InLiO (No. 123), -2.25% biaxial strain in the (001) plane by DFT-PBEsol → calculated E_g 0.00 eV
Ta2Nb3N5 (No. 187) by PET-MAD-S 1.6 (machine-learned potential) → average volume per atom 10.9 Å3/atom
anti-Ruddlesden-Popper Ba4Bi2O by DFT (LDA) → average volume per atom 34.9 Å3/atom
BaSb2O6 (No. 162) by HSE06@PBE → calculated minimum vertical band gap 4.817 eV
GaAs, -2% biaxial strain in the (001) plane by SevenNet-0 (machine-learned potential) → average volume per atom 23.3 Å3/atom; vs expt.: unstrained GaAs (F-43m): volume = 22.59 Å³/atom (diffraction)
Mg3ZnO4 (No. 221), +1% biaxial strain in the (001) plane by GW (G0W0 from PBE) → calculated E_g 4.10 eV
GaP, -1% biaxial strain in the (110) plane by PET-OMAD-S (machine-learned potential) (remark: without LO-TO splitting) → highest optical phonon frequency at Γ 356 cm^-1; vs expt.: unstrained GaP (F-43m): highest zone-centre phonon = 364.8 cm⁻¹ (far-infrared ellipsometry)
Zn3InFeO6 (No. 8) by PBE+U → lattice parameter a 5.792 Å, unit-cell parameter b 3.343 Å, c-axis lattice parameter 14.23 Å, conventional-cell β 97.80 deg
MoReSe4 (No. 8), on the lattice of MoReTe4 by PBE+D3(BJ) → density of states within about 0.2 eV of the Fermi energy 0.524 states/eV per atom
ScTaO4 (No. 15), at 10 GPa by DFT (LDA) → average volume per atom 9.9 Å3/atom
cubic MoC by DFT-PBEsol (remark: without LO-TO splitting) → highest optical phonon frequency at Γ 408 cm^-1
MoSe2, nanosheet by HSE06@PBE → calculated E_g 1.90 eV